Simulation summary

Q: What does r²SCAN+U give for Sc3VO6 [Ibca] (remark: the magnetic order is undecided)?
A: The largest local moment is 1.55 μ_B, the magnetic polarization J is 0.00 T and the energy advantage of parallel spin alignment over the best alternative arrangement is -0.3 meV per magnetic atom.

Task: estimate the r2SCAN meta-GGA result for Co8Zn4Ga3Ge [C2/m].
Answer: largest local moment 1.13 μ_B, magnetic polarization J 0.00 T and abs((N_↑ − N_↓)/(N_↑ + N_↓)) at E$_{F}$ 0.00 %

Q: What does r2SCAN meta-GGA give for Co$_{3}$Pd$_{5}$ [Cmmm]?
A: The largest local moment is 2.21 μ_B, the magnetic polarization J is 0.81 T, the abs((N_↑ − N_↓)/(N_↑ + N_↓)) at E$_{F}$ is 61 % and the energy advantage of parallel spin alignment over the best alternative arrangement is 46 meV per magnetic atom.

Q: What does HSEsol give for Sr$_{24}$Hf$_{3}$TcO$_{32}$ [Pm-3m] (remark: the magnetic order is undecided)?
A: The largest local moment is 1.80 μ_B and the magnetic polarization J is 0.03 T.

Task: estimate the r²SCAN+U result for Bi4Cu3V2O14 [P-1].
Answer: largest local moment 0.68 μ_B, magnetic polarization J 0.00 T and energy advantage of parallel spin alignment over the best alternative arrangement -7 meV per magnetic atom

Task: estimate the r2SCAN meta-GGA result for VFeSi [P-62m].
Answer: largest local moment 2.10 μ_B, magnetic polarization J 0.00 T, abs((N_↑ − N_↓)/(N_↑ + N_↓)) at E$_{F}$ 0.00 % and energy advantage of parallel spin alignment over the best alternative arrangement -77 meV per magnetic atom

Task: estimate the r2SCAN meta-GGA result for Zr3W(P2O7)4 [P1] (remark: the magnetic order is undecided).
Answer: largest local moment 0.89 μ_B, magnetic polarization J 0.04 T and energy advantage of parallel spin alignment over the best alternative arrangement 0.0 meV per magnetic atom

Task: estimate the r²SCAN+rVV10 result for AuIn15Se16S8 [Cm].
Answer: largest local moment 0.33 μ_B, magnetic polarization J 0.00 T and energy advantage of parallel spin alignment over the best alternative arrangement -9 meV per magnetic atom

Q: What does r2SCAN meta-GGA give for Ca$_{12}$V$_{7}$WO$_{32}$ [P1] (remark: the magnetic order is undecided)?
A: The largest local moment is 0.66 μ_B, the magnetic polarization J is 0.02 T and the energy advantage of parallel spin alignment over the best alternative arrangement is 0.0 meV per magnetic atom.

Q: What does r²SCAN+U+rVV10 give for johannsenite (CaMnSi$_{2}$O$_{6}$)?
A: The largest local moment is 4.21 μ_B, the magnetic polarization J is 0.00 T and the energy advantage of parallel spin alignment over the best alternative arrangement is -10.6 meV per magnetic atom.

Q: What does r2SCAN meta-GGA give for Mn$_{2}$Al$_{2}$B [Cmcm]?
A: The largest local moment is 3.09 μ_B, the magnetic polarization J is 0.00 T, the abs((N_↑ − N_↓)/(N_↑ + N_↓)) at E$_{F}$ is 0.00 % and the energy advantage of parallel spin alignment over the best alternative arrangement is -22.4 meV per magnetic atom.

Task: estimate the r2SCAN meta-GGA result for MnIr4 [I4/m].
Answer: largest local moment 3.54 μ_B, magnetic polarization J 0.00 T, abs((N_↑ − N_↓)/(N_↑ + N_↓)) at E$_{F}$ 0.00 % and energy advantage of parallel spin alignment over the best alternative arrangement -109 meV per magnetic atom

Q: What does r2SCAN meta-GGA give for Co$_{3}$Ni$_{2}$ [R-3m]?
A: The largest local moment is 1.97 μ_B, the magnetic polarization J is 1.52 T, the abs((N_↑ − N_↓)/(N_↑ + N_↓)) at E$_{F}$ is 70 % and the energy advantage of parallel spin alignment over the best alternative arrangement is 18 meV per magnetic atom.
Measurements on Ni0.4Co0.6 (alloy, fcc, Fm-3m) find a saturation magnetisation of 1.4 T.

Task: estimate the r2SCAN meta-GGA result for CrRh$_{18}$Zn$_{10}$B$_{8}$ [P4/mbm].
Answer: largest local moment 2.88 μ_B, magnetic polarization J 0.00 T, abs((N_↑ − N_↓)/(N_↑ + N_↓)) at E$_{F}$ 0.00 % and energy advantage of parallel spin alignment over the best alternative arrangement -101 meV per magnetic atom

Q: What does r²SCAN+rVV10 give for Ba$_{3}$AlO$_{5}$ [I4/mcm]?
A: The largest local moment is 0.44 μ_B, the magnetic polarization J is 0.08 T, the abs((N_↑ − N_↓)/(N_↑ + N_↓)) at E$_{F}$ is 100 % and the energy advantage of parallel spin alignment over the best alternative arrangement is 42 meV per magnetic atom.

Task: estimate the r²SCANh result for wolframite-type manganese(II) molybdate [P2/c].
Answer: largest local moment 4.09 μ_B, magnetic polarization J 0.00 T and energy advantage of parallel spin alignment over the best alternative arrangement -20 meV per magnetic atom

Task: estimate the r2SCAN meta-GGA result for TaMnCo$_{4}$ [F-43m].
Answer: largest local moment 3.61 μ_B, magnetic polarization J 1.47 T, abs((N_↑ − N_↓)/(N_↑ + N_↓)) at E$_{F}$ 38 % and energy advantage of parallel spin alignment over the best alternative arrangement 81 meV per magnetic atom

Task: estimate the r2SCAN meta-GGA result for Sr$_{2}$NiRh [R3m] (remark: the magnetic order is undecided).
Answer: largest local moment 0.18 μ_B, magnetic polarization J 0.00 T, abs((N_↑ − N_↓)/(N_↑ + N_↓)) at E$_{F}$ 0.00 % and energy advantage of parallel spin alignment over the best alternative arrangement 0.0 meV per magnetic atom

Q: What does r2SCAN meta-GGA give for Co$_{13}$Ni$_{16}$ [I-43m]?
A: The largest local moment is 2.03 μ_B, the magnetic polarization J is 1.31 T, the abs((N_↑ − N_↓)/(N_↑ + N_↓)) at E$_{F}$ is 69 % and the energy advantage of parallel spin alignment over the best alternative arrangement is 36 meV per magnetic atom.

Q: What does r2SCAN meta-GGA give for Co$_{3}$Os [Fm-3m]?
A: The largest local moment is 2.15 μ_B, the magnetic polarization J is 1.79 T, the abs((N_↑ − N_↓)/(N_↑ + N_↓)) at E$_{F}$ is 59 % and the energy advantage of parallel spin alignment over the best alternative arrangement is 127 meV per magnetic atom.

Q: What does r2SCAN meta-GGA give for MgFe$_{48}$Sn$_{15}$ [Fmm2]?
A: The largest local moment is 2.81 μ_B, the magnetic polarization J is 1.64 T, the abs((N_↑ − N_↓)/(N_↑ + N_↓)) at E$_{F}$ is 21 % and the energy advantage of parallel spin alignment over the best alternative arrangement is 36 meV per magnetic atom.

Task: estimate the r²SCAN+U result for Sr$_{16}$V$_{7}$WO$_{32}$ [P-1] (remark: the magnetic order is undecided).
Answer: largest local moment 1.00 μ_B, magnetic polarization J 0.14 T, abs((N_↑ − N_↓)/(N_↑ + N_↓)) at E$_{F}$ 100 % and energy advantage of parallel spin alignment over the best alternative arrangement 0.0 meV per magnetic atom

Task: estimate the r2SCAN meta-GGA result for Co$_{3}$Ga [P6$_{3}$/mmc].
Answer: largest local moment 1.77 μ_B, magnetic polarization J 1.27 T, abs((N_↑ − N_↓)/(N_↑ + N_↓)) at E$_{F}$ 73 % and energy advantage of parallel spin alignment over the best alternative arrangement 23 meV per magnetic atom

Task: estimate the r2SCAN meta-GGA result for MoAl$_{15}$C$_{8}$ [P3m1].
Answer: largest local moment 0.92 μ_B, magnetic polarization J 0.00 T, abs((N_↑ − N_↓)/(N_↑ + N_↓)) at E$_{F}$ 0.00 % and energy advantage of parallel spin alignment over the best alternative arrangement -37 meV per magnetic atom

Task: estimate the r2SCAN meta-GGA result for YFe2B6 [Immm].
Answer: largest local moment 1.52 μ_B, magnetic polarization J 0.00 T, abs((N_↑ − N_↓)/(N_↑ + N_↓)) at E$_{F}$ 0.00 % and energy advantage of parallel spin alignment over the best alternative arrangement -36 meV per magnetic atom

Q: What does r²SCAN+rVV10 give for Eu$_{3}$In [P6$_{3}$/mmc]?
A: The largest local moment is 7.06 μ_B, the magnetic polarization J is 1.99 T, the abs((N_↑ − N_↓)/(N_↑ + N_↓)) at E$_{F}$ is 58 % and the energy advantage of parallel spin alignment over the best alternative arrangement is 4 meV per magnetic atom.

Task: estimate the r2SCAN meta-GGA result for MnFe$_{4}$SiB$_{2}$ [C2/m].
Answer: largest local moment 2.57 μ_B, magnetic polarization J 1.69 T, abs((N_↑ − N_↓)/(N_↑ + N_↓)) at E$_{F}$ 18 % and energy advantage of parallel spin alignment over the best alternative arrangement 49 meV per magnetic atom
Experimentally, MnFe4SiB2 (alloy, tetragonal Cr5B3 type, I4/mcm) has a saturation moment per atom of 1.065 μB (5 K, SQUID magnetometry).

Q: What does r2SCAN meta-GGA give for Gd$_{3}$B$_{2}$N$_{4}$ [Immm] (remark: the magnetic order is undecided)?
A: The largest local moment is 6.96 μ_B, the magnetic polarization J is 0.00 T, the abs((N_↑ − N_↓)/(N_↑ + N_↓)) at E$_{F}$ is 0.00 % and the energy advantage of parallel spin alignment over the best alternative arrangement is -10 meV per magnetic atom.

Q: What does r²SCAN+U give for Li$_{5}$Mn$_{2}$Fe$_{3}$O$_{10}$ [P-1]?
A: The largest local moment is 3.97 μ_B, the magnetic polarization J is 0.00 T and the energy advantage of parallel spin alignment over the best alternative arrangement is -79 meV per magnetic atom.

Q: What does r2SCAN meta-GGA give for Ca$_{2}$Fe$_{7}$O$_{11}$ [C2/m]?
A: The largest local moment is 3.63 μ_B, the magnetic polarization J is 0.00 T and the energy advantage of parallel spin alignment over the best alternative arrangement is -115 meV per magnetic atom.

Q: What does r2SCAN meta-GGA give for Ba$_{7}$BiRu$_{16}$O$_{48}$ [P31m] (remark: the magnetic order is undecided)?
A: The largest local moment is 1.37 μ_B and the magnetic polarization J is 0.01 T.

Q: What does r²SCAN+U+rVV10 give for CoMo3Sb4O4F36 [P1] (remark: the magnetic order is undecided)?
A: The largest local moment is 1.13 μ_B, the magnetic polarization J is 0.05 T and the energy advantage of parallel spin alignment over the best alternative arrangement is 0.0 meV per magnetic atom.